r2SCAN meta-GGA gives Bi1 In4 P1 Sb2 (Amm2, no. 38) a mass density of 5.847 g/cm³, a mean nearest-neighbor separation of 2.716 Å, a unit-cell parameter a of 4.549 Å, a b-axis lattice constant of 9.138 Å, a cell length c of 12.88 Å and an average of the 4 shortest interatomic distances from the Bi site of 2.862 Å.
GGA-PBEsol predicts that Al2 B2 Ga1 N5 (Imm2, no. 44) has a hole eff. mass (directional harmonic avg.) of 0.920 m_0, a Hill-averaged shear modulus G_H of 161.7 GPa, a Hill-averaged Young's modulus of 399.2 GPa, a VRH Poisson's ratio of 0.234 and a hardness (Vickers, empirical estimate) of 24.42 GPa.
GGA-PBEsol gives Br2 Ca1 Cl2 In1 Tl1 (Cm, no. 8) a formation energy of -1.47 eV per atom.
HSE06 hybrid DFT predicts that Ga1 Nb1 Ru3 Ti1 (Amm2, no. 38) has a formation energy of -0.78 eV per atom.
GGA-PBEsol predicts that Na1 Pr1 Se2 (R-3m, no. 166) has a mass density of 5.054 g/cm³, a mean nearest-neighbor separation of 2.951 Å, a unit-cell parameter a of 4.218 Å, a cell length c of 20.58 Å and an average of the 6 shortest interatomic distances from the Pr site of 2.922 Å. When it is measured, a = 4.268, c = 20.78 Å (α-NaFeO2 type, hexagonal axes).
r2SCAN meta-GGA predicts that ZnC4H4Se4 (C2, no. 5) (remark: without LO-TO splitting) has a highest phonon wavenumber at q = 0 (without LO–TO splitting) of 3067 1/cm.
GGA-PBEsol gives LaYMgAl (Imm2) a V/N of 26.0 A^3/atom.
SevenNet-0 (machine-learned potential) gives Al4 Hf1 Pt5 (P4/mmm, no. 123) a V/N of 15.4 A^3/atom.
rSCAN predicts that Ir3 Ru1 (Pm-3m, no. 221) (remark: doubtful) has an average electron speed at the Fermi level of 6.627 10⁵ m/s.
GGA-PBEsol predicts that As1 Ni1 Ti1 (P63/mmc, no. 194) has a formation energy of -0.69 eV per atom.
r2SCAN meta-GGA predicts that Al3 Ti2 (C2/m, no. 12) has a dimensionless electron–phonon coupling λ_el-ph of 0.646 and a 300 K electron mean free path of 3.252 nm.
PET-MAD-S 1.6 (machine-learned potential) gives zinc tin diphosphide (R3m, no. 160) a V/N of 22.7 A^3/atom.
WC gives Hf2C (P-31m) (on the lattice of Ta2C) a near-Fermi-level density of states (DOS, window half-width ≈ 0.2 eV) of 0.884 states/eV per atom.
HSE06 hybrid DFT gives Ag1 Al1 (P213, no. 198) a formation energy of -0.01 eV per atom.
PET-MAD-S 1.6 (machine-learned potential) gives Au1 Hg1 Pd2 Sc2 (Amm2, no. 38) a V/N of 18.0 A^3/atom.
optB88-vdW gives Co1 Fe2 Ni1 P4 Pd4 (I-42m, no. 121) a V/N of 12.9 A^3/atom.
r2SCAN meta-GGA gives Fe1 Ni1 Zn2 (P4/mmm, no. 123) a unit-cell parameter a of 2.615 Å, a cell length c of 7.089 Å, a mass density of 8.404 g/cm³ and a mean nearest-neighbor separation of 2.524 Å.
r²SCAN+SOC predicts that Sn1 Zn1 (Pm-3m, no. 221) has a formation energy of 0.30 eV per atom.
vdW-DF-C09 predicts that carbon (R-3m, no. 166) (+2.4% uniaxial strain along [0001]) has a lowest ω_opt(Γ) (< 0 if imaginary) of 27.80 1/cm.
GGA-PBEsol predicts that Co2 Fe1 (C2/c, no. 15) (+2.4% uniaxial strain along [010], other dimensions held) has a mean nearest-neighbor separation of 2.435 Å, a shortest center-to-vertex distance in the Co coordination polyhedron of 2.434 Å and a longest Co bond length in the first coordination shell of 2.564 Å.
HSEsol predicts that Cd1 Ti2 (C2/m, no. 12) (remark: doubtful: the average over energy may be far from the value at the Fermi level itself, and can even change the other way) has a near-Fermi-level density of states (DOS, window half-width ≈ 0.4 eV) of 0.377 states/eV per atom.
r2SCAN meta-GGA gives F6 Mn1 Tl1 (R-3, no. 148) (on the lattice of TlCoF6) (remark: doubtful: the run may have ended in a false, metastable or unconverged electronic or spin state; without LO-TO splitting) a highest phonon wavenumber at q = 0 (without LO–TO splitting) of 590 1/cm.
GGA-PBEsol predicts that Al3 As4 In1 (I-42m, no. 121) has a max. Γ phonon freq. (computed cell) of 366.0 1/cm.
r2SCAN meta-GGA predicts that cupric selenite (P21/m, no. 11) (remark: doubtful) has a formation energy of -0.50 eV per atom. In experiments on CuSeO3 (phase not stated), the formation enthalpy is -386.9 kJ/mol, or -0.80199 eV/atom (single crystal, 298.15 K, solution calorimetry).
HSE06 hybrid DFT predicts that Au1 In2 Ni1 (R3m, no. 160) has a lowest ω_opt(Γ) (< 0 if imaginary) of 50.87 1/cm.
MACE-MPA-0 (machine-learned potential) gives Ga1 Gd3 O1 (Pm-3m, no. 221) (-3.6% uniaxial strain along [001]) (remark: not the ground state) a V/N of 21.7 A^3/atom.
HSE06 hybrid DFT predicts that C5 Ge1 Si4 (I-4m2, no. 119) (on the lattice of SnSi4C5) has a theoretical energy gap of 2.24 eV.
HSE03+SOC predicts that SrPdAs (P63/mmc) has a V/N of 23.8 A^3/atom.
r²SCAN+D3(BJ)-ATM predicts that orthorhombic LaScO3 (Pnma) has a V/N of 13.2 A^3/atom. When it is measured, the volume is 13.31 Å³/atom (diffraction).
optB88-vdW gives Co5 Ga1 (Cmmm, no. 65) a theoretical energy gap of 0.00 eV.
HSE06 hybrid DFT gives Ba1 Ge2 O6 Pb1 (Fm-3m, no. 225) a theoretical energy gap of 0.84 eV.
GGA-PBEsol gives K2NiF4-type Rb2MgF4 (I4/mmm) (remark: without LO-TO splitting) a highest phonon wavenumber at q = 0 (without LO–TO splitting) of 412 1/cm.